Zn2PCl [P3m1] | PBE+D3(BJ) | lattice constant a: 3.950 Å | cell length c: 6.513 Å | D_calc: 3.721 g cm⁻³ | average nearest-neighbor distance: 2.336 Å
BaSnZr2O6 [P4/mmm], at 4 GPa | PBEsol | calculated direct band gap: 3.114 eV
ordered Sn0.2Ge0.8S0.2Te0.8 [R3m] | rev-vdW-DF2 | lattice constant a: 4.192 Å | cell length c: 53.38 Å | D_calc: 5.837 g cm⁻³ | average nearest-neighbor distance: 2.830 Å | shortest center-to-vertex distance in the Te coordination polyhedron: 2.846 Å | longest Te bond length in the first coordination shell: 3.207 Å
Zr2S3Se [P3m1] | HSE06@PBE | calculated band gap: 1.4 eV
TaMoN2 [Pmm2] | MACE-MPA-0 (machine-learned potential) | isotropic shear modulus μ (Hill approximation): 158.0 GPa | VRH-averaged elastic modulus E: 421.0 GPa | νH: 0.332 | polycrystalline longitudinal sound velocity: 7.215 km s⁻¹ | transverse elastic wave velocity in the polycrystal: 3.617 km s⁻¹ | Debye temperature from elastic constants: 551.9 K
GaAl2BN4 [Fmm2] | PET-MAD-S 1.6 (machine-learned potential) | isotropic shear modulus μ (Hill approximation): 125.2 GPa | VRH-averaged elastic modulus E: 316.1 GPa | maximum zone-centre vibrational frequency of the computational cell: 909.3 cm⁻¹ | ΔE vs. Pm order: 0.517 meV per atom | νH: 0.262 | empirically estimated Vickers hardness: 18.91 GPa
PbCdSe2 [Cm] | PBE | mean density of states in a window of roughly ±0.2 eV centred on EF: 0.070 states/eV per atom
Gd2GeMoO8 [I-4] | PBE+U | lattice constant a: 5.189 Å | cell length c: 11.32 Å
Mn3ZnF8 [P-42m] | PET-OMat-S (machine-learned potential) | compression modulus: 87 GPa
ordered Hf0.5Zr0.5MoSi [Pmc21], +1.6% biaxial strain in (001), no Poisson relaxation | MS2 | calculated band gap: 0.0 eV
CsPbClBr2 [P4/mmm] | PBE | harmonic average of the effective mass of holes over crystal directions: 0.187 m_e | isotropic shear modulus μ (Hill approximation): 8.50 GPa | VRH-averaged elastic modulus E: 22.30 GPa | C11: 44.05 GPa | C12: 6.65 GPa | C13: 7.35 GPa
IrSi2 [Fm-3m], -1.2% strain applied along the [001] axis | PBEsol | min. optical phonon freq. at Γ (imag. as negative): 268.0 cm⁻¹
Fe7Pt8Pd [Cmmm] | PBEsol | mean density of states in a window of roughly ±0.4 eV centred on EF: 0.834 states/eV per atom | near-EF spin polarization: -30.17 % | largest local magnetic moment (spin contribution): 2.960 μ_B
cubic strontium hafnate | r2SCAN | D_calc: 7.537 g cm⁻³ | average nearest-neighbor distance: 2.223 Å | lattice constant a: 4.106 Å | mean Hf-site bond distance (CN = 6): 2.053 Å [measured: a = 4.08 Å (E2_1 (perovskite type), listed as cubic, diffraction); SrHfO3 (perovskite): density 7.74 g/cm³ (from unit-cell volume)]
Mo6GaAs [Pm-3], biaxially strained by +1% in the (001) plane | PBE | average volume per atom: 15 Å³ per atom
AlScTa2O8 [P2], external pressure of 4 GPa | PBEsol | longest Al bond length in the first coordination shell: 1.972 Å | volume change: -1.892 %
ordered Ge0.5Sn0.5Se0.5Te0.5 [R3m] | HSE06@PBE | calculated direct band gap: 0.621 eV
Al3NPAs [P3m1] | PBE | compression modulus: 90 GPa
W2N [P-31m], +2% biaxial strain in the (0001) plane | PBE | average volume per atom: 13 Å³ per atom
ordered InP0.5As0.5 [Pm], ordered Pm structure with 56% unlike-atom pairs | PBE+D3(BJ) (remark: doubtful: it includes the strain energy of another functional's geometry) | energy per atom referenced to the Pm-ordered phase with 44% unlike pairs: -1.886 meV per atom
magnesium oxide (MgO) [P42/mnm] | LDA | calculated band gap: 3.2 eV [measured: MgO (Fm-3m): band gap 7.8 eV]
spinel germanium nitride | HSE06 | calculated direct band gap: 3.221 eV
ordered Hf0.75Zr0.25O2 [Amm2], under +2.25% shear between [010] and [100] | PBE (remark: doubtful) | harmonic average of the effective mass of holes over crystal directions: 1.255 m_e
Pb2ZnSeTe2 [P3m1], external pressure of 3 GPa | LDA | lattice constant a: 4.160 Å | cell length c: 10.37 Å | D_calc: 8.693 g cm⁻³ | average nearest-neighbor distance: 2.896 Å